{"formula": "Mg₅ZnSe₆", "sg": "Cmmm", "xc": "PBEsol", "computed band gap [eV]": 0.58}
{"formula": "Cs₄MnNi₃F₁₂", "sg": "R3̄m", "xc": "r2SCAN", "density [g/cm³]": 5.098, "mean distance to the nearest neighbour [Å]": 2.231, "lattice constant a [Å]": 6.140, "lattice constant c [Å]": 29.64, "mean distance from the Mn site to its 6 nearest neighbours [Å]": 2.164}
{"formula": "Ba₃IrMn₂O₉", "sg": "R3m", "case": "-3% isotropic strain within the (0001) plane", "xc": "PBEsol", "volume [Å³ per atom]": 12.4}
{"formula": "Hf₈Al₄CN₃", "sg": "P3̄m1", "xc": "PET-OMat-S (machine-learned potential)", "elastic constant C44 [GPa]": 102.5, "Poisson's ratio (Hill average)": 0.234, "longitudinal speed of sound in a polycrystal [km/s]": 5.146, "transverse speed of sound in a polycrystal [km/s]": 3.031, "elastic Debye temperature [K]": 396.4}
{"formula": "Pb2SSe", "sg": "P4/nmm", "case": "+0.75% shear strain between [100] and [001]", "xc": "rVV10", "lowest optical phonon at the zone centre (negative if imaginary) [cm⁻¹]": 16.04}
{"formula": "TlInGeCl₃I₃", "sg": "R3m", "case": "-1% isotropic strain within the (0001) plane", "xc": "rev-vdW-DF2", "volume [Å³ per atom]": 31.9}
{"formula": "MoSe₂", "case": "two-dimensional structure, biaxial in-plane strain ε = +0.5%", "xc": "PBE", "ionization energy [eV]": 5.35}
{"formula": "rhombohedral Bi2Se3", "sg": "R-3m", "xc": "r²SCAN+rVV10", "volume [Å³ per atom]": 29.1, "expt.": "volume 28.38 Å³/atom (diffraction)"}